KGaF4 (No. 119) / LDA / V/N: 14.3 A^3/atom; vs expt.: KGaF4 (Pnma): volume = 14.56 Å³/atom (diffraction)
trigonal Cs3Sb2Cl9 (No. 150), at 6 gigapascals / PBEsol / V/N: 25.8 A^3/atom; vs expt.: Cs3Sb2Cl9 (P321) at ambient pressure: volume = 33.68 Å³/atom (diffraction)
Ta4CN (P312), +1.6% biaxial strain in the (11-20) plane / PBEsol / V/N: 13.6 A^3/atom
Re3O4 (No. 166), at 9 gigapascals / PBEsol / V/N: 10.1 A^3/atom
LiAgSe (No. 129), biaxially strained by -1% in the (001) plane / PBE / V/N: 18.2 A^3/atom
WVO4 (No. 13) / MACE-MPA-0 (machine-learned potential) / V/N: 11.4 A^3/atom
LiPb2O6I (No. 225), biaxially strained by -3% in the (111) plane / PBE / V/N: 12.7 A^3/atom
NiHg (No. 221) / MACE-MPA-0 (machine-learned potential) / V/N: 15.7 A^3/atom; vs expt.: NiHg (P4/mmm): volume = 13.99 Å³/atom (diffraction)
YSc2AlN4 (No. 8), biaxially strained by +1.5% in the (100) plane / PET-OMAD-S (machine-learned potential) / V/N: 11.6 A^3/atom
GeSiO4 (No. 14), uniaxially strained by +0.75% along [001] / rigid-ion Morse (force field) / V/N: 8.9 A^3/atom
RbKTa2O6 (Amm2) / PBE / V/N: 13.3 A^3/atom
Ba4Zr3SnO12 (No. 123), biaxially strained by -1% in the (001) plane / rigid-ion Morse (force field) / V/N: 14.4 A^3/atom
Mn3Al (I4/mmm), -1% biaxial strain in the (001) plane / PET-OMat-S (machine-learned potential) / V/N: 12.4 A^3/atom
CoNiSi2 (No. 26) / r2SCAN / V/N: 11.7 A^3/atom
CrWN2 (No. 156), 6% unlike-species pairs, P3m1 ordering / PBE / V/N: 9.3 A^3/atom
CsCl-type HfRu / PBE / V/N: 17.1 A^3/atom; vs expt.: volume = 16.77 Å³/atom (diffraction)